Calculated properties

CsDySb₂Te₅ in Pnma, orthorhombic
functional: HSE
remark: 4f levels left out
calculated bandgap energy: 0.88 eV

BaZrN2 in P4/nmm
functional: HSE
calculated smallest valence-to-conduction band separation at the same k-point: 2.10 eV
mass density: 5.88 g/cc
ΔE vs. competing phases: -135 meV/atom
experiment: smallest direct gap 1.99 eV (298 K, diffuse reflectance)

Rb₂Bi in Pnma, orthorhombic
functional: r²SCAN
G: 5 GPa
E: 14 GPa

cubic GaN, temperature: 300
functional: r²SCAN
lattice thermal conductivity κL in the c direction at 300 K from the phonon BTE with the r2SCAN functional: 224.11 W m-1 K-1
r2SCAN gain in phonon thermal conductivity at 300 K with all elements monoisotopic: 44.0 %
experiment: GaN (P63mc): thermal conductivity 2 W/(cm K) (single crystal, 1e+18 carriers per cm³, along c, 298 K, n-type, laser flash)

MnRuAl₂ in Fm3̄m, cubic
functional: r²SCAN
Ep,mid/Ep,max of the three principal plasma energies: 1
solar absorptance of a flat surface: 48 %
visible light transmittance of a film 10 nm thick: 35 %
localized surface plasmon resonance quality factor −ε1/ε2 at 633 nm: 0.00
reflectance at 633 nm: 44 %
polarised reflectance contrast ΔR at 633 nm: 0 points

BiTeSe3 in P21/m
functional: r²SCAN+rVV10
mass density: 6.12 g/cc
ΔE vs. competing phases: 127 meV/atom
cohesive energy Ec: 2.73 eV atom⁻¹
DOS at EF: 0.30 per eV per atom

Sr₂SiSb₄ in I4̄2d, tetragonal
functional: r²SCAN
calculated bandgap energy: 0.00 eV

Zn₄SnS₆ in C222, orthorhombic
functional: r²SCAN
net spin moment: 0.00 μB/atom

ordered ZnSe₀.₂₅S₀.₇₅ in P4̄3m, cubic, temperature: 300
functional: HSE
lattice part of the thermal conductivity parallel to c at 300 K (Boltzmann transport theory, HSE06 hybrid DFT): 20.14 W m-1 K-1

In₄S₃ in Cmc2₁, orthorhombic, temperature: 600, bands: hse06, carriers: holes, doping: 19
functional: phonons at Γ and the response to a field (r²SCAN+rVV10)
low-frequency dielectric constant used as input to AMSET: 23.4
effective polar phonon frequency in energy units: 23 meV

Co₃BeSi₄ in R3̄m, rhombohedral
functional: GGA-PBEsol
G: 83 GPa
E: 218 GPa

ScNb₂C₂N in I4/mmm, tetragonal
functional: r²SCAN
E_f: -1.12 eV atom⁻¹